Relaxed structures from a DFT study of Hf on Sb's site in Sb2Se3 (Pnma)

They can include metastable forms and reference structures, such as a clean host or a free molecule. Learned potentials proposed many of the starting structures, and made any amorphous part.

A periodic cell (HfSb47Se72, charge -1), relaxed in r2SCAN+rVV10:
120
Lattice="0 11.9659 11.609 0 11.9659 -11.609 -12.0115 0 11.609" pbc="T T T"
Se -0.632 14.934 -7.323
Se -0.749 10.885 -7.224
Sb -1.736 12.878 -5.403
Sb -1.822 8.936 -5.193
Sb -6.3 10.98 -3.799
Se -2.504 15.036 -3.591
Se -2.619 7.001 -3.36
Se -2.578 11.115 -3.44
Se -8.491 10.959 -2.273
Sb -0.345 18.946 -2.159
Sb -0.329 14.961 -2.053
Sb -0.38 2.995 -1.961
Sb -0.362 11.021 -2.006
Sb -0.382 7.026 -1.905
Se -5.314 8.955 -1.528
Se -5.371 12.955 -1.481
Se -5.391 16.939 -1.505
Se -1.486 17.02 -0.693
Se -1.533 20.847 -0.657
Se -1.5 13.122 -0.563
Se -1.526 4.952 -0.538
Sb -7.692 8.923 -0.48
Se -1.482 9.089 -0.527
Sb -7.799 12.887 -0.431
Sb -4.242 10.944 0.42
Sb -4.261 14.925 0.421
Sb -4.241 6.928 0.458
Se -10.443 11.03 0.526
Sb -4.265 18.996 0.46
Se -6.646 6.946 1.451
Se -6.638 10.936 1.473
Se -6.633 14.963 1.522
Sb -11.68 12.875 1.842
Se -3.579 4.898 2.225
Se -3.467 12.941 2.232
Se -3.452 16.991 2.211
Se -3.536 21.027 2.177
Se -3.498 8.944 2.262
Se -9.651 8.841 3.548
Se -9.513 12.847 3.531
Se -9.426 16.918 3.539
Sb -5.723 4.982 3.838
Sb -5.686 8.96 3.795
Sb -5.64 12.939 3.803
Sb -5.63 16.936 3.764
Sb -5.635 20.948 3.841
Se -0.544 7.042 4.187
Se -0.6 11.057 4.298
Se -0.76 15.067 4.434
Se -0.782 18.968 4.693
Se -4.43 14.946 5.112
Se -4.435 18.978 5.133
Se -4.48 2.993 5.169
Se -4.518 6.938 5.151
Se -4.484 10.929 5.177
Se -4.439 22.973 5.161
Sb -10.332 10.91 5.29
Sb -10.245 14.905 5.295
Sb -10.218 18.971 5.336
Sb -10.289 7.019 5.446
Sb -1.718 4.945 6.182
Sb -1.728 9.087 6.244
Sb -1.751 13.033 6.283
Se -7.514 0.988 6.445
Se -7.569 4.963 6.439
Se -7.529 12.974 6.389
Se -7.467 16.93 6.405
Sb -1.812 16.973 6.405
Se -7.465 20.953 6.423
Se -7.58 8.99 6.458
Se -11.341 16.971 7.217
Se -11.376 12.964 7.279
Se -11.468 4.97 7.527
Se -11.474 9.041 7.529
Sb -6.288 14.924 7.746
Sb -6.273 18.933 7.747
Sb -6.376 2.998 7.845
Sb -6.403 6.974 7.792
Sb -6.412 10.986 7.819
Se -2.534 7.001 7.964
Se -2.487 10.929 8.084
Se -2.593 14.859 8.179
Se -8.434 14.857 9.332
Se -8.459 18.945 9.26
Se -8.557 2.966 9.374
Se -8.574 6.94 9.354
Se -8.575 11.071 9.432
Sb -0.268 10.946 9.745
Se -5.442 8.98 10.067
Se -5.55 12.976 10.14
Se -5.328 16.941 10.06
Se -1.558 12.859 11.041
Sb -7.811 8.942 11.138
Sb -7.739 16.896 11.053
Sb -7.754 4.951 11.186
Hf -7.978 12.937 11.314
Sb -4.393 11.085 11.916
Se -10.068 14.515 11.916
Sb -4.328 14.894 11.943
Se -10.271 18.94 11.958
Se -10.467 2.965 12.254
Se -10.468 6.987 12.283
Se -10.347 11.061 12.256
Se -6.77 14.844 12.93
Se -6.827 11.087 12.961
Se -6.665 7.004 13.093
Sb -11.841 17.402 13.4
Sb -11.845 20.443 13.389
Sb -11.538 13.046 13.499
Sb -11.638 4.965 13.632
Sb -11.553 8.974 13.723
Se -3.572 12.954 13.805
Se -9.371 9.05 15.202
Se -9.47 13.118 15.243
Se -9.672 17.125 15.19
Sb -5.682 12.976 15.482
Sb -10.26 11.082 17.017
Sb -10.355 15.084 16.982
Se -11.328 8.989 18.854
Se -11.366 12.994 18.93

A periodic cell (HfSb23Se36, charge +1), relaxed in r2SCAN+rVV10:
60
Lattice="0 0 -11.609 0 -11.9659 0 -12.0115 0 0" pbc="T T T"
Sb -4.309 -4.972 -11.188
Sb -4.231 -8.936 -11.148
Sb -4.242 -1.012 -11.125
Se -10.434 -9.063 -10.974
Se -10.488 -5.042 -10.985
Se -10.466 -1.042 -10.968
Se -6.737 -9.122 -10.299
Se -6.748 -0.841 -10.294
Se -6.69 -4.998 -10.12
Sb -11.676 -11.017 -9.637
Sb -11.633 -7.044 -9.615
Sb -11.668 -3.041 -9.617
Se -3.529 -7.015 -9.35
Se -3.487 -10.97 -9.336
Se -3.548 -2.963 -9.334
Se -9.507 -3.018 -8.052
Se -9.517 -10.999 -8.034
Se -9.483 -7.012 -8.046
Sb -5.661 -10.952 -7.73
Sb -5.7 -6.969 -7.73
Sb -5.725 -2.984 -7.723
Se -0.64 -8.981 -7.283
Se -0.63 -5.008 -7.313
Se -0.649 -1.018 -7.282
Se -4.494 -4.965 -6.474
Se -4.489 -8.955 -6.39
Se -4.509 -0.978 -6.388
Sb -10.268 -5.017 -6.252
Sb -10.273 -9.013 -6.24
Sb -10.278 -1.032 -6.243
Sb -1.721 -10.967 -5.344
Sb -1.721 -6.982 -5.346
Sb -1.726 -2.984 -5.342
Se -7.554 -10.993 -5.193
Se -7.555 -6.999 -5.155
Se -7.575 -3.014 -5.162
Se -11.354 -10.985 -4.305
Se -11.366 -6.979 -4.293
Se -11.364 -3.026 -4.303
Sb -6.375 -9.008 -3.828
Sb -6.399 -5.002 -3.766
Sb -6.384 -1.012 -3.836
Se -2.471 -8.967 -3.546
Se -2.541 -4.988 -3.546
Se -2.472 -1.004 -3.549
Se -8.574 -4.994 -2.241
Se -8.494 -9.126 -2.135
Se -8.494 -0.861 -2.11
Sb -0.312 -8.945 -1.972
Sb -0.396 -4.968 -1.969
Sb -0.312 -0.984 -1.957
Se -5.137 -10.978 -1.7
Se -5.372 -6.973 -1.484
Se -5.382 -3.01 -1.485
Hf -7.33 -10.969 -0.581
Se -1.477 -10.942 -0.609
Se -1.544 -6.981 -0.604
Se -1.553 -2.94 -0.608
Sb -7.768 -6.999 -0.429
Sb -7.777 -3.011 -0.434

A periodic cell (HfSb23Se36, charge -1), relaxed in r2SCAN+rVV10:
60
Lattice="0 0 -11.609 0 -11.9659 0 -12.0115 0 0" pbc="T T T"
Se -9.949 -9.731 -11.599
Sb -4.239 -9.055 -11.263
Sb -4.355 -1.017 -11.282
Sb -4.321 -5.01 -11.232
Se -10.42 -1.195 -11.029
Se -10.517 -5.176 -10.894
Se -6.703 -9.144 -10.306
Se -6.825 -0.933 -10.299
Se -6.7 -5.056 -10.157
Sb -11.651 -10.423 -9.773
Sb -11.66 -3.092 -9.755
Se -3.531 -7.062 -9.45
Se -3.502 -11.041 -9.444
Sb -11.917 -7.253 -9.409
Se -3.578 -2.98 -9.418
Se -9.562 -10.792 -8.002
Se -9.634 -7.03 -8.049
Se -9.547 -2.942 -8.017
Sb -5.635 -10.99 -7.773
Sb -5.667 -7 -7.816
Sb -5.688 -3.015 -7.769
Se -0.722 -4.901 -7.155
Se -0.721 -0.913 -7.189
Se -0.707 -8.876 -7.047
Se -4.394 -8.993 -6.533
Se -4.465 -4.998 -6.509
Se -4.453 -1.015 -6.442
Sb -10.324 -0.906 -6.28
Sb -10.26 -8.9 -6.151
Sb -10.325 -4.881 -6.224
Sb -1.778 -6.838 -5.253
Sb -1.733 -2.881 -5.253
Se -7.445 -11.015 -5.214
Sb -1.769 -10.992 -5.228
Se -7.47 -7.057 -5.233
Se -7.528 -3.018 -5.171
Se -11.387 -10.926 -4.2
Se -11.426 -6.854 -4.163
Se -11.334 -2.93 -4.248
Sb -6.203 -9.024 -3.906
Sb -6.392 -5.021 -3.801
Sb -6.341 -1.041 -3.767
Se -2.537 -8.91 -3.473
Se -2.521 -4.867 -3.405
Se -2.465 -0.944 -3.396
Se -8.346 -9.108 -2.361
Se -8.6 -5.069 -2.31
Se -8.534 -0.952 -2.193
Sb -0.323 -8.902 -2.083
Sb -0.308 -4.93 -1.873
Sb -0.2 -0.929 -1.795
Se -5.36 -10.996 -1.595
Se -5.363 -7.005 -1.541
Se -5.452 -3.06 -1.542
Se -1.465 -6.949 -0.563
Se -1.459 -10.815 -0.543
Sb -7.779 -7.119 -0.535
Sb -7.9 -3.075 -0.468
Se -1.522 -2.882 -0.52
Hf -7.719 -11.034 -0.43

A periodic cell (HfSb47Se72, charge -1), relaxed in r2SCAN+rVV10:
120
Lattice="0 11.9659 11.609 0 11.9659 -11.609 -12.0115 0 11.609" pbc="T T T"
Se -0.648 10.929 -7.256
Se -0.61 14.928 -7.342
Sb -1.732 12.893 -5.308
Sb -1.766 8.991 -5.232
Sb -6.361 10.99 -3.745
Se -2.55 14.958 -3.575
Se -2.462 11.035 -3.451
Se -2.602 7.086 -3.402
Se -8.533 10.997 -2.202
Sb -0.356 14.935 -2.124
Sb -0.374 7.007 -1.959
Sb -0.376 2.989 -1.947
Sb -0.288 18.874 -1.87
Sb -0.224 11.03 -1.74
Se -5.386 8.995 -1.452
Se -5.392 16.986 -1.493
Se -5.372 12.981 -1.45
Se -1.535 5.01 -0.564
Se -1.502 13.074 -0.571
Se -1.456 16.87 -0.601
Se -1.528 20.866 -0.599
Se -1.548 9.085 -0.527
Sb -7.771 8.921 -0.385
Sb -7.758 12.976 -0.413
Sb -4.288 6.964 0.443
Sb -4.294 19.077 0.409
Sb -4.241 10.958 0.503
Sb -4.252 15.003 0.455
Se -10.486 10.864 0.672
Se -6.668 6.968 1.502
Se -6.62 15.012 1.543
Se -6.627 10.979 1.576
Sb -11.686 12.904 2.052
Se -3.558 4.936 2.239
Se -3.466 17.064 2.202
Se -3.578 21.095 2.164
Se -3.481 8.968 2.297
Se -3.429 13 2.252
Se -9.464 16.957 3.544
Se -9.53 8.882 3.595
Se -9.472 12.907 3.552
Sb -5.674 8.983 3.804
Sb -5.615 13.004 3.787
Sb -5.636 17.044 3.766
Sb -5.703 4.983 3.9
Sb -5.666 21.022 3.858
Se -0.633 6.977 4.331
Se -0.701 11.041 4.375
Se -0.738 18.95 4.506
Se -0.7 15.042 4.577
Se -4.404 15.053 5.086
Se -4.444 19.079 5.139
Se -4.456 2.982 5.182
Se -4.485 6.934 5.175
Se -4.488 10.98 5.195
Se -4.446 23.003 5.19
Sb -10.262 10.963 5.338
Sb -10.232 18.987 5.314
Sb -10.274 14.962 5.377
Sb -10.348 7.044 5.463
Sb -1.699 9.006 6.191
Sb -1.726 5.046 6.253
Se -7.542 4.964 6.442
Sb -1.799 12.894 6.403
Se -7.483 13.042 6.385
Se -7.471 17.026 6.379
Sb -1.795 16.976 6.394
Se -7.531 21 6.437
Se -7.522 1.007 6.455
Se -7.551 8.999 6.455
Se -11.33 12.967 7.286
Se -11.339 16.937 7.267
Se -11.361 8.992 7.38
Se -11.463 5.041 7.542
Sb -6.191 15.024 7.636
Sb -6.396 7.006 7.84
Sb -6.354 11.017 7.782
Sb -6.345 19.008 7.797
Sb -6.375 3.003 7.857
Se -2.444 6.965 8.064
Se -2.515 10.883 8.122
Se -2.575 14.94 8.181
Se -8.33 14.96 9.218
Se -8.592 6.96 9.345
Se -8.531 18.996 9.337
Se -8.547 2.991 9.402
Se -8.539 11.137 9.389
Sb -0.311 10.938 9.679
Se -5.447 9.016 10.032
Se -5.341 13.043 9.965
Se -5.342 17.018 10.097
Se -1.51 12.874 11.048
Sb -7.884 9.077 11.109
Hf -7.68 13.028 11.112
Sb -7.782 16.894 11.053
Sb -7.756 5.051 11.207
Se -9.972 14.228 11.568
Sb -4.38 11.112 11.906
Sb -4.259 14.988 11.993
Se -10.435 10.807 12.177
Se -10.494 2.936 12.292
Se -10.472 6.942 12.258
Se -10.514 18.777 12.286
Se -6.856 11.152 12.871
Se -6.722 14.866 12.891
Se -6.68 7.064 13.076
Sb -11.677 8.977 13.487
Sb -11.554 13.569 13.505
Sb -11.67 20.785 13.521
Sb -11.657 4.947 13.626
Se -3.581 12.98 13.802
Sb -11.864 16.65 13.86
Se -9.509 9.04 15.171
Se -9.523 13.154 15.228
Se -9.601 16.895 15.206
Sb -5.694 12.997 15.517
Sb -10.324 10.983 16.981
Sb -10.237 15.012 17.072
Se -11.328 8.986 18.851
Se -11.419 12.951 19.034

A periodic cell (HfSb23Se36, charge -1), relaxed in r2SCAN+rVV10 with forces of up to 0.11 eV/Å left:
60
Lattice="0 0 -11.609 0 -11.9659 0 -12.0115 0 0" pbc="T T T"
Se -9.969 -9.693 -11.589
Sb -4.271 -9.144 -11.283
Sb -4.352 -1.079 -11.294
Sb -4.321 -5.077 -11.235
Se -10.371 -1.107 -11.054
Se -10.5 -5.134 -10.896
Se -6.732 -9.207 -10.313
Se -6.816 -1.002 -10.294
Se -6.704 -5.117 -10.171
Sb -11.674 -10.385 -9.768
Sb -11.598 -3.033 -9.761
Se -3.51 -11.1 -9.456
Se -3.54 -7.127 -9.471
Sb -11.921 -7.218 -9.41
Se -3.568 -3.041 -9.429
Se -9.627 -6.996 -8.064
Se -9.575 -10.757 -8.009
Se -9.513 -2.897 -8.012
Sb -5.641 -11.042 -7.782
Sb -5.662 -7.054 -7.822
Sb -5.68 -3.07 -7.781
Se -0.711 -4.855 -7.182
Se -0.717 -0.883 -7.193
Se -0.706 -8.835 -7.054
Se -4.394 -9.048 -6.541
Se -4.457 -5.056 -6.514
Se -4.444 -1.066 -6.463
Sb -10.322 -0.862 -6.272
Sb -10.252 -8.855 -6.162
Sb -10.319 -4.843 -6.235
Sb -1.763 -6.793 -5.259
Sb -1.727 -2.84 -5.264
Se -7.443 -11.072 -5.227
Sb -1.766 -10.948 -5.243
Se -7.462 -7.121 -5.23
Se -7.513 -3.076 -5.179
Se -11.329 -2.893 -4.254
Se -11.386 -10.886 -4.21
Se -11.414 -6.813 -4.169
Sb -6.208 -9.092 -3.892
Sb -6.382 -5.083 -3.805
Sb -6.334 -1.094 -3.776
Se -2.537 -8.87 -3.485
Se -2.511 -4.831 -3.406
Se -2.459 -0.906 -3.408
Se -8.358 -9.18 -2.36
Se -8.594 -5.118 -2.323
Se -8.535 -1.019 -2.221
Sb -0.329 -8.86 -2.081
Sb -0.295 -4.89 -1.884
Sb -0.197 -0.888 -1.814
Se -5.422 -11.067 -1.563
Se -5.456 -3.114 -1.557
Se -5.374 -7.069 -1.549
Se -1.467 -10.778 -0.558
Se -1.455 -6.904 -0.565
Sb -7.789 -7.184 -0.541
Sb -7.894 -3.139 -0.48
Se -1.492 -2.839 -0.518
Hf -7.811 -11.125 -0.397

A periodic cell (HfSb47Se72, charge -1), relaxed in r2SCAN+rVV10:
120
Lattice="0 11.9659 11.609 0 11.9659 -11.609 -12.0115 0 11.609" pbc="T T T"
Se -0.589 14.995 -7.353
Se -0.633 10.992 -7.265
Se -4.431 11.054 -6.426
Sb -1.756 9.045 -5.253
Sb -1.718 12.958 -5.332
Sb -6.348 11.003 -3.746
Se -2.536 15.028 -3.595
Se -2.456 11.096 -3.469
Se -2.58 7.147 -3.41
Se -8.527 11.006 -2.216
Sb -0.346 14.99 -2.14
Sb -0.362 7.081 -1.953
Sb -0.358 3.06 -1.942
Sb -0.281 18.936 -1.874
Sb -0.238 11.087 -1.782
Se -5.382 9.006 -1.465
Se -5.367 12.996 -1.46
Se -5.383 16.998 -1.502
Se -1.517 5.077 -0.562
Se -1.499 13.133 -0.594
Se -1.444 16.925 -0.604
Se -1.524 20.929 -0.605
Se -1.53 9.148 -0.525
Sb -7.765 8.93 -0.395
Sb -7.753 12.977 -0.421
Sb -4.276 6.968 0.444
Sb -4.249 15.013 0.441
Sb -4.282 19.072 0.41
Sb -4.237 10.969 0.482
Se -10.471 10.927 0.656
Se -6.663 6.981 1.494
Se -6.62 15.021 1.527
Se -6.623 10.989 1.556
Sb -11.66 12.977 2.034
Se -3.547 4.951 2.23
Se -3.43 13.012 2.235
Se -3.459 17.064 2.198
Se -3.562 21.093 2.161
Se -3.474 8.987 2.282
Se -9.451 12.964 3.543
Se -9.443 17.028 3.549
Se -9.513 8.948 3.579
Sb -5.661 9 3.794
Sb -5.607 13.013 3.786
Sb -5.627 17.051 3.766
Sb -5.691 5.002 3.879
Sb -5.647 21.031 3.853
Se -0.607 7.053 4.324
Se -0.688 11.101 4.375
Se -0.724 19.012 4.489
Se -0.692 15.105 4.569
Se -4.39 15.058 5.076
Se -4.43 19.083 5.136
Se -4.451 3 5.175
Se -4.476 6.954 5.166
Se -4.47 10.996 5.18
Sb -10.248 11.024 5.33
Sb -10.217 19.061 5.331
Sb -10.33 7.107 5.442
Sb -10.252 15.031 5.361
Sb -1.708 5.117 6.242
Sb -1.692 9.072 6.192
Se -7.53 4.984 6.434
Se -7.532 9.02 6.447
Sb -1.788 12.975 6.397
Se -7.463 13.052 6.379
Se -7.453 17.027 6.386
Sb -1.779 17.039 6.386
Se -7.508 21.008 6.436
Se -7.514 1.02 6.452
Se -11.322 13.026 7.275
Se -11.317 17.002 7.253
Se -11.357 9.051 7.371
Se -11.447 5.107 7.528
Sb -6.174 15.032 7.648
Sb -6.367 3.017 7.845
Sb -6.377 7.02 7.827
Sb -6.34 11.031 7.777
Sb -6.329 19.018 7.8
Se -2.444 7.023 8.059
Se -2.51 10.953 8.115
Se -2.561 15.005 8.179
Se -8.317 14.958 9.218
Se -8.57 6.982 9.336
Se -8.519 19 9.33
Se -8.537 3.006 9.393
Se -8.522 11.148 9.377
Sb -0.312 10.999 9.676
Se -5.426 9.026 10.032
Se -5.352 13.054 9.996
Se -5.334 17.025 10.094
Se -1.498 12.951 11.047
Sb -7.862 9.079 11.099
Hf -7.711 13.022 11.138
Sb -7.772 16.895 11.051
Sb -7.748 5.052 11.197
Se -9.964 14.3 11.573
Sb -4.363 11.112 11.893
Sb -4.259 14.979 11.978
Se -10.405 10.904 12.164
Se -10.472 3.01 12.283
Se -10.44 7.015 12.257
Se -10.505 18.842 12.275
Se -6.827 11.154 12.871
Se -6.717 14.873 12.893
Se -6.67 7.078 13.068
Sb -11.613 9.068 13.505
Sb -11.554 13.617 13.493
Sb -11.658 20.85 13.516
Sb -11.633 5.027 13.625
Se -3.566 12.992 13.796
Sb -11.867 16.708 13.838
Se -9.475 9.118 15.183
Se -9.523 13.217 15.225
Se -9.6 16.959 15.193
Sb -5.678 13.011 15.503
Sb -10.315 11.074 16.991
Sb -10.23 15.087 17.07
Se -11.323 9.055 18.862
Se -11.407 13.018 19.026

A periodic cell (HfSb23Se36, charge +1), relaxed in HSE06 with forces of up to 0.13 eV/Å left:
60
Lattice="0 0 -11.609 0 -11.9659 0 -12.0115 0 0" pbc="T T T"
Sb -4.42 -0.833 -11.255
Se -10.056 -9.585 -11.249
Sb -4.295 -8.906 -11.242
Sb -4.307 -4.873 -11.164
Se -10.456 -1.147 -10.968
Se -10.492 -5.013 -10.89
Se -6.695 -9.009 -10.243
Se -6.825 -0.8 -10.235
Se -6.677 -4.937 -10.144
Sb -11.473 -11.078 -9.663
Sb -11.644 -3.047 -9.582
Se -3.524 -10.914 -9.435
Se -3.524 -6.927 -9.431
Se -3.592 -2.871 -9.415
Sb -11.567 -6.876 -9.346
Se -9.47 -11.061 -7.954
Se -9.385 -7.115 -7.992
Se -9.511 -3.028 -8.01
Sb -5.591 -10.897 -7.762
Sb -5.595 -6.908 -7.783
Sb -5.642 -2.927 -7.759
Se -0.487 -5.198 -7.489
Se -0.598 -9.041 -7.208
Se -0.612 -1.036 -7.247
Se -4.435 -8.9 -6.451
Se -4.486 -4.901 -6.456
Se -4.484 -0.928 -6.419
Sb -10.197 -5.051 -6.219
Sb -10.259 -1.092 -6.201
Sb -10.246 -9.087 -6.141
Sb -1.658 -11.024 -5.482
Sb -1.723 -7.102 -5.282
Se -7.517 -10.911 -5.169
Se -7.511 -6.939 -5.161
Sb -1.782 -2.997 -5.237
Se -7.57 -2.934 -5.109
Se -11.369 -3.15 -4.397
Se -11.369 -11.04 -4.311
Se -11.353 -7.01 -4.31
Sb -6.363 -8.929 -3.804
Sb -6.425 -4.937 -3.778
Sb -6.483 -0.926 -3.715
Se -2.454 -9.017 -3.577
Se -2.461 -1.073 -3.572
Se -2.507 -5.029 -3.511
Se -8.458 -8.998 -2.224
Se -8.563 -4.953 -2.223
Se -8.571 -0.824 -2.083
Sb -0.311 -9.023 -2.027
Sb -0.399 -5.028 -1.927
Sb -0.338 -1.053 -1.938
Se -5.421 -10.861 -1.51
Se -5.402 -6.918 -1.492
Se -5.45 -2.932 -1.497
Se -1.484 -11.018 -0.676
Se -1.455 -7.069 -0.61
Se -1.544 -2.993 -0.596
Sb -7.761 -6.956 -0.462
Sb -7.79 -2.987 -0.423
Hf -7.767 -10.868 -0.342

A periodic cell (HfSb23Se36, charge -1), relaxed in HSE06:
60
Lattice="0 0 -11.609 0 -11.9659 0 -12.0115 0 0" pbc="T T T"
Sb -4.355 -9.1 -11.329
Sb -4.358 -0.91 -11.297
Se -10.22 -4.999 -11.239
Sb -4.26 -4.991 -11.162
Se -10.077 -9.259 -11.109
Se -10.083 -0.78 -11.054
Se -6.747 -9.095 -10.265
Se -6.755 -0.918 -10.256
Se -6.645 -5.013 -10.182
Sb -11.442 -10.978 -9.757
Sb -11.717 -6.48 -9.719
Sb -11.714 -3.541 -9.676
Se -3.543 -7.041 -9.464
Se -3.555 -10.981 -9.445
Se -3.581 -2.964 -9.434
Se -9.647 -6.814 -7.954
Se -9.644 -3.149 -7.952
Se -9.496 -10.938 -7.906
Sb -5.622 -10.961 -7.771
Sb -5.61 -6.981 -7.833
Sb -5.65 -2.987 -7.794
Se -0.714 -8.914 -7.197
Se -0.703 -0.993 -7.221
Se -0.743 -4.958 -6.899
Se -4.442 -8.969 -6.483
Se -4.479 -4.974 -6.5
Se -4.45 -0.988 -6.486
Sb -10.346 -8.917 -6.244
Sb -10.357 -1.01 -6.235
Sb -10.298 -4.974 -6.073
Sb -1.718 -10.923 -5.372
Sb -1.789 -2.925 -5.254
Se -7.493 -11.019 -5.179
Se -7.494 -7.061 -5.158
Sb -1.796 -6.96 -5.249
Se -7.502 -3.001 -5.155
Se -11.377 -10.953 -4.313
Se -11.474 -7.016 -4.164
Se -11.455 -2.898 -4.179
Sb -6.373 -9.055 -3.768
Sb -6.362 -5.037 -3.84
Sb -6.377 -1.013 -3.765
Se -2.511 -9.024 -3.453
Se -2.595 -4.938 -3.484
Se -2.518 -0.886 -3.451
Se -8.49 -5.013 -2.304
Se -8.497 -9.105 -2.206
Se -8.501 -0.928 -2.196
Sb -0.357 -8.97 -1.984
Sb -0.404 -4.939 -2.04
Sb -0.374 -0.938 -1.964
Se -5.367 -7.005 -1.548
Se -5.369 -3.013 -1.543
Se -5.609 -10.994 -1.404
Se -1.476 -6.929 -0.607
Se -1.478 -2.96 -0.579
Se -1.458 -10.93 -0.488
Sb -7.72 -7.036 -0.502
Sb -7.723 -3.017 -0.508
Hf -8.106 -11.001 -0.214

A periodic cell (HfSb23Se36, charge +1), relaxed in DD-RSH-CAM with forces of up to 0.10 eV/Å left:
60
Lattice="0 0 -11.609 0 -11.9659 0 -12.0115 0 0" pbc="T T T"
Sb -4.327 -8.943 -11.253
Sb -4.412 -0.85 -11.251
Se -10.135 -9.469 -11.179
Sb -4.306 -4.897 -11.173
Se -10.42 -1.061 -10.991
Se -10.477 -5.027 -10.917
Se -6.732 -9.022 -10.231
Se -6.82 -0.831 -10.22
Se -6.683 -4.944 -10.147
Sb -11.524 -11.055 -9.619
Sb -11.592 -3.039 -9.569
Se -3.533 -10.925 -9.431
Se -3.54 -6.957 -9.444
Sb -11.556 -6.91 -9.375
Se -3.588 -2.879 -9.423
Se -9.464 -11.046 -7.973
Se -9.362 -7.105 -8.001
Se -9.452 -3.026 -8.018
Sb -5.61 -6.92 -7.774
Sb -5.647 -2.934 -7.752
Sb -5.608 -10.901 -7.748
Se -0.481 -5.155 -7.507
Se -0.592 -1.043 -7.272
Se -0.585 -9.019 -7.239
Se -4.476 -4.912 -6.451
Se -4.434 -8.908 -6.44
Se -4.48 -0.929 -6.409
Sb -10.231 -9.077 -6.158
Sb -10.181 -5.056 -6.242
Sb -10.243 -1.087 -6.202
Sb -1.672 -11.008 -5.434
Sb -1.705 -7.066 -5.295
Sb -1.752 -2.991 -5.253
Se -7.524 -10.927 -5.183
Se -7.514 -6.961 -5.164
Se -7.555 -2.948 -5.133
Se -11.335 -3.133 -4.393
Se -11.35 -11.036 -4.314
Se -11.331 -7 -4.318
Sb -6.384 -8.956 -3.775
Sb -6.416 -4.955 -3.78
Sb -6.471 -0.939 -3.729
Se -2.448 -9.009 -3.581
Se -2.449 -1.055 -3.572
Se -2.476 -5.017 -3.516
Se -8.504 -9.018 -2.204
Se -8.569 -4.962 -2.239
Se -8.584 -0.845 -2.111
Sb -0.292 -9.01 -2.013
Sb -0.348 -5.013 -1.912
Sb -0.302 -1.029 -1.935
Se -5.521 -10.891 -1.479
Se -5.418 -6.934 -1.502
Se -5.454 -2.943 -1.512
Se -1.496 -11.001 -0.678
Se -1.457 -7.047 -0.609
Se -1.509 -2.978 -0.593
Sb -7.78 -6.972 -0.449
Sb -7.8 -3.003 -0.43
Hf -7.895 -10.911 -0.286

A periodic cell (HfSb23Se36, charge -1), relaxed in DD-RSH-CAM:
60
Lattice="0 0 -11.609 0 -11.9659 0 -12.0115 0 0" pbc="T T T"
Sb -4.347 -9.1 -11.33
Sb -4.348 -0.915 -11.295
Se -10.228 -5 -11.239
Sb -4.25 -4.989 -11.173
Se -10.089 -9.255 -11.114
Se -10.096 -0.786 -11.056
Se -6.746 -9.09 -10.254
Se -6.636 -5.018 -10.17
Se -6.755 -0.925 -10.247
Sb -11.46 -10.977 -9.754
Sb -11.74 -6.493 -9.733
Sb -11.732 -3.524 -9.69
Se -3.553 -7.051 -9.465
Se -3.556 -10.983 -9.437
Se -3.59 -2.958 -9.427
Se -9.648 -6.809 -7.963
Se -9.638 -3.148 -7.961
Se -9.487 -10.937 -7.916
Sb -5.631 -10.962 -7.757
Sb -5.621 -6.983 -7.819
Sb -5.665 -2.987 -7.778
Se -0.717 -8.909 -7.195
Se -0.704 -0.989 -7.222
Se -0.738 -4.959 -6.92
Se -4.44 -8.97 -6.471
Se -4.483 -4.975 -6.489
Se -4.445 -0.989 -6.475
Sb -10.335 -8.912 -6.246
Sb -10.343 -1.012 -6.238
Sb -10.289 -4.971 -6.071
Sb -1.725 -10.92 -5.369
Sb -1.79 -2.936 -5.256
Se -7.495 -11.019 -5.185
Se -7.495 -7.062 -5.169
Sb -1.8 -6.95 -5.248
Se -7.501 -3.003 -5.164
Se -11.373 -10.951 -4.311
Se -11.466 -7.015 -4.162
Se -11.448 -2.895 -4.174
Sb -6.364 -9.056 -3.773
Sb -6.354 -5.041 -3.848
Sb -6.366 -1.014 -3.773
Se -2.514 -9.013 -3.452
Se -2.606 -4.934 -3.468
Se -2.517 -0.895 -3.452
Se -8.488 -5.015 -2.309
Se -8.498 -9.111 -2.209
Se -8.493 -0.925 -2.194
Sb -0.342 -8.973 -1.988
Sb -0.388 -4.937 -2.04
Sb -0.359 -0.933 -1.965
Se -5.367 -7.002 -1.556
Se -5.371 -3.017 -1.555
Se -5.613 -10.999 -1.418
Se -1.476 -6.928 -0.605
Se -1.479 -2.958 -0.573
Se -1.457 -10.928 -0.481
Sb -7.728 -7.036 -0.497
Sb -7.728 -3.023 -0.5
Hf -8.101 -11 -0.21
